crystal & symmetry & case & experiment & method & remark & result \\
\hline
Al4PAs2Sb & I-42m & - & - & r2SCAN+rVV10 & - & m$_{e}$* 0.26 m0 \\
BaIr$_{2}$In$_{9}$ & P6/mmm & Cd replacing In (Cd$_{In}$) (10-fold site), 1 in 18 & - & r²SCAN & - & DOS near E$_{F}$ (about ±0.4 eV) 0.205 states/eV per atom \\
1T-PdSe2 & P-3m1 & sheet, 4 layers & PdSe2 (puckered pentagonal layered, Pbca): work function 4.88 eV (film, 20 layers, Kelvin probe force microscopy) & LDA & - & electron work function 5.4 eV \\
Na$_{2}$Fe$_{2}$OSe$_{2}$(100) slab & I4/mmm & 4.0 Å film & - & PBEsol & - & DOS near E$_{F}$ (about ±0.2 eV) 0.267 states/eV per atom; spin polarization near E$_{F}$ -63.95 %; maximum site-projected spin moment 3.179 μ_B \\
Eu$_{3}$Cu$_{2}$Zn$_{2}$P$_{4}$ & P$\bar{3}$m1 & As replacing P (As$_{P}$) (4-fold site), 1 in 12 & - & PBEsol & - & DOS near E$_{F}$ (about ±0.4 eV) 1.746 states/eV per atom; spin polarization near E$_{F}$ 94.73 %; total spin magnetic moment of the cell 62.99 μ_B; maximum site-projected spin moment 6.769 μ_B \\
α-silicon nitride & - & In replacing Si (In$_{Si}$) (site 2 of 2), 1 in 12 & - & PBEsol & doubtful: the moment doesn't fit the electron count, so bands are partly filled on this k-mesh & total spin magnetic moment of the cell 0.500 μ_B; maximum site-projected spin moment 0.126 μ_B \\
ordered Mg$_{0.5}$Hg$_{0.5}$O & R$\bar{3}$m & - & - & MACE-MPA-0+D3(BJ) (machine-learned potential) & - & G$_{H}$ 28.78 GPa; Hill Young's modulus E$_{H}$ 78.47 GPa; stiffness matrix element C11 142.4 GPa; stiffness matrix element C12 44.83 GPa; stiffness matrix element C13 48.35 GPa; stiffness matrix element C33 364.8 GPa \\
Mo4S5Se2Te & Pm & - & - & r2SCAN+D3(BJ) & - & formation enthalpy -0.9 eV/atom \\